First-principles data

Formula, Symmetry, System, Functional, Remark, Calculated E_g [eV], observed
ScKS2, "P-3m1, No. 164", -, DSH, -, 3.68, -
SiC2O4, C2/c, -, M11, -, 7.81, -
Bi4Ga4CdSe, "R3m, No. 160", at the lattice parameters of CdGa4Sb4Se, HSE, -, 0.00, -
wurtzite indium arsenide, -, -, MS2, doubtful: the gap is so narrow that the bands may be crossed or inverted, 0.02, "InAs (wurtzite, P63mc): band gap 0.44 eV (nanostructure, 300 K, polarized photocurrent spectroscopy)"
Ni2ZrSi2, "I4/mmm, No. 139", +0.75% [001] uniaxial strain, r²SCAN, -, 0.00, -
Ni4PdW, "F-43m, No. 216", -, HSE12, -, 0.00, -
TaSc2LiO6, "R3, No. 146", +2.25% (0001) biaxial strain, QSGW, -, 7.47, -
Mo3Ta2HfC6, "P4/mmm, No. 123", -, HSE, -, 0.00, -
Zr3S2Se4, "R3, No. 146", "+2% strain along the [0001] axis, no transverse cell relaxation", DFT-LDA, -, 0.44, -
PtCa4, "Pm-3m, No. 221", at the lattice parameters of Ca4Ni, HSE, -, 0.00, -
vanadium disulfide, "Pa-3, No. 205", at the lattice parameters of MnS2, HSE, -, 1.82, -
Tl2Lu2SSe3, "P3m1, No. 156", -, HSE, -, 1.48, -
NbSrNO2, "P4mm, No. 99", applied [100]–[001] shear of +1.5%, HSE, -, 3.00, unstrained NbSrNO2 (phase not stated): band gap 1.8 eV
yttrium oxyfluoride, "P21/c, No. 14", -, vdW-DF-cx, -, 5.13, YOF (R-3m): band gap 7.2 eV (powder)
HfCuIn, Immm, -, vdW-DF2, -, 0.00, -
RbAgH2I4, I222, -, PBEsol+D3, -, 2.95, -